Computed values

r²SCAN run on Ga2Al2NAs3 (P-4m2), +2.25% biaxial strain in the (001) plane finished: theoretical band gap Eg = 0.9 eV
r²SCAN run on KMnCl3 (Pm-3m), -2% biaxial strain in the (111) plane (remark: doubtful) finished: CBM effective mass = 5.77 m₀
GGA-PBEsol run on Ga2U (P6/mmm) (remark: doubtful: the cell's symmetry or starting geometry may have kept it from a lower structure) finished: crystallographic density Dx = 11.61 g/cm³, mean nearest-neighbor separation = 2.750 Å, cell length a = 4.695 Å, c-axis lattice parameter = 2.827 Å, average distance from the Ga site to its 11 nearest neighbors = 2.921 Å [measured: density = 10.3 g/cm³ (AlB2 type, 298 K, X-ray density, X-ray diffraction), a = 4.213, c = 4.017 Å (AlB2 type, 298 K, powder prepared from an ingot, X-ray diffraction)]
PET-OMat-S (machine-learned potential) run on WCrNi (Imma) finished: formation energy = 0.0 eV/atom
r²SCAN run on La6O12U (R-3), +1.5% isotropic strain within the (0001) plane finished: V/N = 17 Å^3/atom [measured: unstrained La6O12U (R-3): volume = 16.62 Å³/atom (diffraction)]
LDA+SOC run on 2H-niobium(IV) sulfide, under uniaxial strain of +2% in the [11-20] direction finished: average DOS within approximately ±0.2 eV of the Fermi level = 0.925 states/eV per atom
DFT-LDA run on CdHg2Te5Zn2 (R3m) (remark: doubtful: the gap is so narrow that the bands may be crossed or inverted) finished: theoretical band gap Eg = 0.1 eV
r²SCAN run on Fe6Si (R-3m), spins ferromagnetic finished: average DOS within approximately ±0.2 eV of the Fermi level = 0.612 states/eV per atom, spin polarization P close to the Fermi level = -40.72 %, max. atomic spin moment ms = 2.625 Bohr magnetons
HSE run on La3AsS3 (P21/m), +1.6% uniaxial strain along [001], other dimensions held finished: theoretical direct gap Eg,dir = 0.856 eV, strain energy per atom = 2.222 meV per atom, axial stress under uniaxial loading (tensile positive) = 1.507 GPa
SevenNet-0 (machine-learned potential) run on HgMn2Zn2STe4 (P1) finished: G_VRH = 11.08 GPa, Young's modulus (Voigt–Reuss–Hill average) = 30.61 GPa, polycrystalline Poisson's ratio ν (Hill average) = 0.381, longitudinal wave speed cL in a polycrystal = 3.232 km s⁻¹, transverse sound velocity vt of the polycrystalline aggregate = 1.417 km s⁻¹, ΘD (elastic) = 154.0 K
r²SCAN run on BaGa5Ru2 (Immm), +0.5% isotropic strain within the (001) plane finished: average DOS within approximately ±0.2 eV of the Fermi level = 0.469 states/eV per atom
r²SCAN run on carbon dioxide (P6222) finished: V/N = 8 Å^3/atom [measured: CO2 (Pa-3): volume = 14.82 Å³/atom (150 K, diffraction)]